Calculated properties

formula & space group & case & theory & result & expt. \\
\hline
AlB2N3 & I-4m2 & -0.8% biaxial strain in the (001) plane & GGA-PBEsol & incompressibility 315 GPa & - \\
B2 CoAl & Pm-3m & -1.5% biaxial strain in the (001) plane & WC & electronic DOS in a window of about ±0.2 eV centered on the Fermi energy 0.408 states/eV per atom; mean Fermi velocity ⟨v_F⟩ 2.968 10⁵ m/s & - \\
Be & P63/mmc & - & r²SCAN & min. optical phonon freq. at Γ (imag. as negative) 472.8 cm-1; phonon resistivity ρ_ph parallel to c at T = 300 K 3.927 uOhm cm; electron-phonon mass enhancement parameter λ 0.165 & resistivity 4.3 μΩ cm (hcp, along c, 293 K), electron–phonon coupling constant 0.24 (recommended thermodynamic lambda) \\
GaAlN2 & P3m1 & - & PBEsol on HSE06 bands+SOC & electron mobility averaged over all directions at 300 K 1070 cm2/V·s; electron mobility in the ab plane at 300 K 1150 cm2/V·s; μ_n (∥ c, T = 300 K) 910.0 cm2/V·s; average electron mobility in the strained plane at 300 K 1030 cm2/V·s; μ_e at 300 K (⊥ strained plane) 1150 cm2/V·s; μ_h (300 K, directional average) 40.77 cm2/V·s & Al0.5Ga0.5N (alloy, P63mc): electron mobility 74 cm²/(V s) (film, 4.4e+18 carriers per cm³, n-type, Si-In co-doped), electron mobility 33.6 cm²/(V s) (film, doped, 1.4e+18 carriers per cm³, 295 K, Hall mobility, van der Pauw Hall effect); Al0.5Ga0.5N (alloy, wurtzite, P63mc): hole mobility 2.7 cm²/(V s) (film, 2.2e+17 carriers per cm³, p-type, Mg-doped, on AlN/sapphire template) \\
HfSiC2 & R3m & -1% uniaxial strain along [0001] & HSE06@PBE & theoretical minimum direct band gap 2.182 eV & - \\
TaTi2C3 & P-3m1 & on the lattice of ZrTi2C3 & GGA-PBEsol & electronic DOS in a window of about ±0.2 eV centered on the Fermi energy 0.269 states/eV per atom; direction-averaged Drude plasma frequency 5.032 eV; intraband plasma frequency ω_p (E ∥ ab) 4.958 eV; intraband plasma frequency ω_p (E ∥ c) 5.176 eV; orientation-averaged ρλ product 12.59 10⁻¹⁶ Ω m²; basal-plane resistivity scaling figure of merit (ρ_0λ) 13.03 10⁻¹⁶ Ω m² & - \\
YScGaN3 & P3m1 & - & GGA-PBEsol & directional harmonic mean hole mass ⟨1/m_h*⟩⁻¹ 0.629 m0 & - \\
Al4P3As & P-4m2 & - & GFN1-xTB (tight binding) & polycrystalline shear modulus in the Voigt-Reuss-Hill approximation 35.17 GPa; Young's modulus E in the Hill approximation 90.32 GPa; elastic stiffness coefficient c11 124.2 GPa; elastic stiffness coefficient c12 31.04 GPa; elastic stiffness coefficient c13 54.09 GPa; elastic stiffness coefficient c33 100.4 GPa & - \\